DFT (PBEsol) run on tetragonal V2Pt3Zn [P4/mmm] finished: density of states N(E) averaged over approximately E_F ± 0.2 eV = 0.587 states/eV per atom
TPSS run on hexagonal SnGe [P63mc] finished: density of states N(E) averaged over approximately E_F ± 0.2 eV = 0.037 states/eV per atom
r2SCAN meta-GGA run on h-TiAl2, +2.25% biaxial strain in the (100) plane finished: density of states N(E) averaged over approximately E_F ± 0.2 eV = 0.398 states/eV per atom, strain energy E_s = 11.19 meV atom⁻¹, average in-plane normal stress (+ tensile, − compressive) = 4.867 GPa
r2SCAN meta-GGA run on orthorhombic Ba4Zn3Al [Pmm2], +2.25% shear strain between [100] and [001] finished: density of states N(E) averaged over approximately E_F ± 0.2 eV = 0.707 states/eV per atom, strain energy E_s = 0.321 meV atom⁻¹, shearing stress = 0.157 GPa
HISS run on B1 scandium antimonide finished: density of states N(E) averaged over approximately E_F ± 0.2 eV = 0.096 states/eV per atom, Voigt–Reuss–Hill shear modulus = 45.12 GPa, E_VRH = 112.3 GPa, elastic stiffness constant C11 = 163.9 GPa, elastic stiffness constant C12 = 28.00 GPa, elastic stiffness constant C44 = 34.11 GPa
DFT (PBEsol) run on orthorhombic Ta3SiC [Cmcm] finished: density of states N(E) averaged over approximately E_F ± 0.2 eV = 0.415 states/eV per atom, Voigt–Reuss–Hill shear modulus = 133.0 GPa, E_VRH = 340.1 GPa, Poisson's ratio (Voigt–Reuss–Hill average) = 0.278, polycrystalline longitudinal elastic wave velocity v_l = 5.591 km/s, S-wave velocity of the polycrystalline material = 3.100 km/s
r²SCAN+rVV10 run on trigonal TaSnSSe3 [P3m1] finished: density of states N(E) averaged over approximately E_F ± 0.2 eV = 0.363 states/eV per atom
HSE06 hybrid DFT run on tetragonal TaSbRh6 [P4/mmm], -3.6% uniaxial strain along [110], other dimensions held finished: density of states N(E) averaged over approximately E_F ± 0.2 eV = 0.395 states/eV per atom, strain energy E_s = 32.00 meV atom⁻¹, axial stress under uniaxial loading (tensile positive) = -20.92 GPa
mBEEF run on CrNi6Sn [P4/mmm] finished: density of states N(E) averaged over approximately E_F ± 0.2 eV = 0.975 states/eV per atom, spin polarization near the Fermi level = 2.74 %, maximum local spin moment = 2.569 μB
DFT (PBEsol) run on rhombohedral Ag3Cu2NiSb2 [R3m] finished: density of states N(E) averaged over approximately E_F ± 0.2 eV = 0.240 states/eV per atom
HSE06 hybrid DFT run on tetragonal LaTeSe2O [P4/nmm], +0.75% biaxial strain in the (001) plane finished: density of states N(E) averaged over approximately E_F ± 0.2 eV = 0.130 states/eV per atom
r2SCAN meta-GGA run on orthorhombic Mo2Co5Rh [Amm2], +2% biaxial strain in the (010) plane finished: density of states N(E) averaged over approximately E_F ± 0.2 eV = 0.629 states/eV per atom, spin polarization near the Fermi level = 17.11 %, maximum local spin moment = 1.036 μB
SCAN run on cubic VTaMnGe [F-43m] (remark: doubtful: a missing or small moment may come from starting with too little spin, or none) finished: density of states N(E) averaged over approximately E_F ± 0.2 eV = 1.183 states/eV per atom, average v_F = 2.555 10⁵ m/s
DFT (PBEsol) run on orthorhombic TaIr2 [Cmcm] finished: density of states N(E) averaged over approximately E_F ± 0.2 eV = 0.615 states/eV per atom
DFT (PBEsol) run on Nb2TiMo [P4/mmm], -0.5% uniaxial strain along [001] finished: density of states N(E) averaged over approximately E_F ± 0.2 eV = 1.350 states/eV per atom, average v_F = 3.986 10⁵ m/s, strain energy E_s = 0.392 meV atom⁻¹, axial stress under uniaxial loading (tensile positive) = -0.763 GPa
MS1 run on hexagonal Sn4B2TeSe [P-6m2] finished: density of states N(E) averaged over approximately E_F ± 0.2 eV = 0.319 states/eV per atom
rev-vdW-DF2+SOC run on tetragonal CuNi5Mn2 [I4/mmm] finished: density of states N(E) averaged over approximately E_F ± 0.2 eV = 1.004 states/eV per atom, maximum local spin moment = 3.226 μB, max. abs. orbital moment on a single atom = 0.022 μB
DFT-LDA run on hexagonal ScAuAl [P-62m] finished: density of states N(E) averaged over approximately E_F ± 0.2 eV = 0.347 states/eV per atom
r2SCAN meta-GGA run on ThSi2-type yttrium disilicide, +1% biaxial strain in the (110) plane, other dimensions held finished: density of states N(E) averaged over approximately E_F ± 0.2 eV = 0.404 states/eV per atom, strain energy E_s = 2.459 meV atom⁻¹, average in-plane normal stress (+ tensile, − compressive) = 2.020 GPa
LDA (VWN) run on tetragonal Cr4BC [I422], +1.6% biaxial strain in the (001) plane finished: density of states N(E) averaged over approximately E_F ± 0.2 eV = 0.888 states/eV per atom
MN12-SX run on tetragonal CuZrP2 [P4/nmm] finished: density of states N(E) averaged over approximately E_F ± 0.2 eV = 0.264 states/eV per atom
TM run on tetragonal Pd2CuSn [P4/mmm] finished: density of states N(E) averaged over approximately E_F ± 0.2 eV = 0.389 states/eV per atom, average v_F = 6.816 10⁵ m/s
DFT (PBEsol) run on Pd2In3 [P63/mmc] (remark: doubtful) finished: density of states N(E) averaged over approximately E_F ± 0.2 eV = 0.478 states/eV per atom
WC run on Sc5SiTe4 [I4/m] finished: density of states N(E) averaged over approximately E_F ± 0.2 eV = 0.618 states/eV per atom
DFT (PBEsol) run on tetragonal Fe5Ga4Si [P4/mmm], on the lattice of Fe5Al4Si finished: density of states N(E) averaged over approximately E_F ± 0.2 eV = 0.998 states/eV per atom, spin polarization near the Fermi level = -57.11 %, maximum local spin moment = 0.738 μB
HSE06 hybrid DFT run on Nb3Mo3PbGe [R3], +2% uniaxial strain along [0001] finished: density of states N(E) averaged over approximately E_F ± 0.2 eV = 0.327 states/eV per atom, strain energy E_s = 4.708 meV atom⁻¹, axial stress under uniaxial loading (tensile positive) = 4.492 GPa
DFT (PBEsol) run on tetragonal Ti6RuCu [I4/mmm] (remark: doubtful: the average over energy may be far from the value at the Fermi level itself, and can even change the other way) finished: density of states N(E) averaged over approximately E_F ± 0.2 eV = 0.985 states/eV per atom
r2SCAN meta-GGA run on Co2PtNi [Amm2], -3% biaxial strain in the (100) plane (remark: doubtful: the average over energy may be far from the value at the Fermi level itself, and can even change the other way) finished: density of states N(E) averaged over approximately E_F ± 0.2 eV = 0.798 states/eV per atom, spin polarization near the Fermi level = -67.56 %
MGGAC run on fcc cobalt finished: density of states N(E) averaged over approximately E_F ± 0.2 eV = 0.591 states/eV per atom, average v_F = 5.433 10⁵ m/s, spin polarization near the Fermi level = -58.10 %, maximum local spin moment = 1.888 μB [experiment: Co (cubic close-packed (fcc), nanocrystalline, Fm-3m): ordered moment = 1.8 μB (film, 21.6 nm, for Co, 300 K, SQUID magnetometry)]
r²SCAN+SOC run on orthorhombic LaPdSn2 [Cmcm] finished: density of states N(E) averaged over approximately E_F ± 0.2 eV = 0.420 states/eV per atom
optB86b-vdW run on tetragonal TiTaRu2Al4 [P4mm] finished: density of states N(E) averaged over approximately E_F ± 0.2 eV = 0.702 states/eV per atom
DFT (PBEsol) run on orthorhombic In3BSb4 [Amm2] finished: density of states N(E) averaged over approximately E_F ± 0.2 eV = 0.112 states/eV per atom